Computed values

formula; space group; system; experiment; functional; result
Co2Rh2NiAg; Amm2; -; -; SevenNet-0 (machine-learned potential); heat of formation 0.22 eV/atom
rhombohedral Cs3Rb2CuSbP; No. 160; -; -; PBEsol; heat of formation -0.30 eV/atom
trigonal InAl5As4P2; No. 156; at 4 GPa; -; PBEsol; average volume per atom 21.8 A^3/atom
triclinic C12H4F4Cl2O2; No. 2; -; -; HSE06+D3; average volume per atom 12.9 A^3/atom
monoclinic La2NiZnO6; No. 12; -; -; vdW-DF3-opt2; average volume per atom 11.6 A^3/atom
monoclinic Co5Ge2Si3; No. 10; -; -; MACE-MPA-0 (machine-learned potential); "Hill shear modulus 41.80 GPa; E_Hill 117.3 GPa; VRH Poisson's ratio 0.403; polycrystalline longitudinal sound velocity 5.727 km/s; polycrystalline transverse sound velocity 2.308 km/s; Debye temperature from elastic constants 348.9 K"
AlSnO3; P-31m; -; -; r2SCAN; "second-order elastic constant C13 58.10 GPa; second-order elastic constant C33 172.2 GPa; second-order elastic constant C44 24.83 GPa; VRH Poisson's ratio 0.315; polycrystalline longitudinal sound velocity 6.274 km/s; polycrystalline transverse sound velocity 3.264 km/s"
Mg2La3In; Cmmm; -; -; PBEsol; "a-axis length 5.484 Å; b 16.52 Å; c-axis lattice parameter 3.932 Å; calculated density 5.408 g/cm^3; average nearest-neighbor distance 3.360 Å"
monoclinic CaCuAuGeS4; No. 5; -; -; HSE06; electron effective mass 0.84 mₑ
ZrNb3Si2; Fmm2; -; -; MACE-MPA-0 (machine-learned potential); "Hill shear modulus 101.8 GPa; E_Hill 260.0 GPa; VRH Poisson's ratio 0.278; polycrystalline longitudinal sound velocity 6.915 km/s; polycrystalline transverse sound velocity 3.837 km/s; Debye temperature from elastic constants 494.2 K"
orthorhombic TiPdGe; No. 62; -0.5% biaxial strain in the (100) plane; unstrained TiPdGe (P-62m): volume = 15.52 Å³/atom (293 K, diffraction); PBEsol; average volume per atom 15.1 A^3/atom
tetragonal HfTaNb2Ni4Si8; No. 107; spins ferromagnetic; -; optB88-vdW; "density of states within about 0.4 eV of the Fermi energy 0.581 states/eV per atom; maximum local spin moment 0.000 μB"